First-principles data

Calculations on Tl2Li3I5 in C2/m with TASK yield a theoretical E_g of 4.60 eV.

With DFT-r2SCAN, we obtain for CsKScBiS4 in P2/m a ΔE_f of -1.47 eV per atom.

With DFT-HSE06, we obtain for ZnSnSb2 (zinc tin antimonide) in I-42d a volume per atom of 31.7 Å³ per atom.

Calculations on β-cristobalite-type GeO2 in I-42d with G0W0+BSE yield an exciton binding energy (lowest direct state) of 1.158 eV, an excitation energy of the lowest-lying bright excitonic state of 5.944 eV and a n at 589 nm including e–h interaction of 1.669. In the lab, GeO2 (quartz, P3121) shows a refractive index of 1.735.

Calculations on ZrWMo2Si8 in P4/mmm with HISS yield a volume per atom of 13.8 Å³ per atom.

Calculations on NaO2Cl in C2/c (-0.5% uniaxial strain along [001]) with DD-RSH-CAM yield a theoretical minimum direct energy gap of 7.265 eV.

With LDA (VWN), we obtain for Mg2PdAuAl in C2/c a N(E) within ~0.4 eV of E_F of 0.352 states/eV per atom.

With BLYP, we obtain for CsK3Zn2Se4 in Cm a theoretical minimum direct energy gap of 2.200 eV.

Calculations on LaCuO2 in Pmma with DFT-HSE06 yield a theoretical E_g of 1.59 eV.

Calculations on Ag6AsPS8 in Pm (-0.8% uniaxial strain along [100]) with vdW-DF-cx yield a theoretical E_g of 0.78 eV.

Calculations on GeGaSbSe in P3m1 with rev-vdW-DF2 yield a ΔE_f of -0.21 eV per atom.

With HSE06+D3, we obtain for Sc4Se3Te3 in Cm a volume per atom of 27.0 Å³ per atom.

Calculations on NbSnS2Se2 in P-6m2 with HSE06+D3(BJ) yield a theoretical E_g of 0.00 eV.

With r2SCAN+D3(BJ), we obtain for γ-InSe in R3m an a-axis lattice constant of 4.023 angstrom, a unit-cell edge length c of 25.32 angstrom, a density of 5.441 g/cm³, an average nearest-neighbour interatomic distance of 2.645 angstrom, a min. In–1NN distance of 2.644 angstrom and a maximum distance from In to its first-shell neighbors of 2.787 angstrom. In experiments on it, a = 4.002, c = 24.961 Å (gamma polytype, rhombohedral, X-ray diffraction) and the density is 5.53 g/cm³ (rhombohedral).

Calculations on Sr4Se3S in Pm-3m with DFT-HSE06 (remark: doubtful: it includes the strain energy of another functional's geometry) yield a mixing enthalpy with respect to Fm-3m SrS and Fm-3m SrSe of 10.41 meV/atom.

With r2SCAN+SOC, we obtain for TaMoRuPt in Pmmm a ΔE_f of -0.38 eV per atom.

With DFT-PBEsol, we obtain for Mg3PCl3 in Pm-3m a volume per atom of 20.0 Å³ per atom.

Calculations on AgFeSb in P4/nmm with DFT-PBEsol yield a C13 of 65.66 GPa, a C33 of 176.1 GPa, a C44 of 15.83 GPa, a highest spin moment of any atom of 2.426 μB, an isotropic Poisson ratio (VRH) of 0.369 and a v_L (polycrystal) of 3.927 km s⁻¹.

With SOGGA11, we obtain for Cs2CoS2F in P-3m1 a volume per atom of 24.9 Å³ per atom.

Calculations on Rh2In3 in P-3m1 (-2.4% uniaxial deformation along [0001]) with PET-OMat-S (machine-learned potential) yield a volume per atom of 19.5 Å³ per atom.

Calculations on MgPb4S5 in R3m with r2SCAN+rVV10 yield a theoretical E_g of 0.92 eV.

With DFT (LDA), we obtain for Ga2NAs in P3m1 (ε_biax = +1.5% in the (11-20) plane, all other strains zero) a theoretical E_g of 0.00 eV.

With DFT-HSE06, we obtain for B19 TiAu in Pmma (+1% biaxial strain in the (001) plane) (remark: doubtful: the average over energy may be far from the value at the Fermi level itself, and can even change the other way) a N(E) within ~0.2 eV of E_F of 0.500 states/eV per atom.

Calculations on Bi3AsSe6 in R3m with DFT (LDA) yield a volume per atom of 25.7 Å³ per atom.

With N12, we obtain for Be4Se3O in P-43m (-1% uniaxial deformation along [110]) a theoretical minimum direct energy gap of 1.658 eV.

Calculations on antifluorite dimagnesium silicide with DFT-HSE06 yield a theoretical E_g of 0.58 eV. When it is measured, the band gap is 0.78 eV (antifluorite).

Calculations on Z phase (NbCrN) with DFT-HSE06 yield a volume per atom of 10.9 Å³ per atom. In experiments on NbCrN (P4/nmm), the volume is 11.36 Å³/atom (diffraction).

With DFT-r2SCAN, we obtain for K2TlInBr4 in P2/m a ΔE_f of -1.50 eV per atom.

With DFT-r2SCAN, we obtain for SnSiGe2 in R3m (+1.5% biaxial strain parallel to (0001)) a N(E) within ~0.2 eV of E_F of 0.029 states/eV per atom, a strain energy of 4.842 meV/atom and a half-trace of the in-plane stress tensor (compression negative) of 2.162 GPa.

Calculations on NbMo2CN2 in Amm2 with SCAN yield a N(E) within ~0.2 eV of E_F of 0.323 states/eV per atom.

Calculations on NaCa2PO in P4/mmm with DD-RSH-CAM yield a theoretical E_g of 2.05 eV.

Calculations on In2Al2PBi3 in P-4m2 with DFT-PBEsol yield a C44 of 25.61 GPa, an isotropic Poisson ratio (VRH) of 0.305, a v_L (polycrystal) of 3.410 km s⁻¹, a shear sound speed (polycrystalline) of 1.807 km s⁻¹ and a Debye temperature (elastic) of 190.2 K.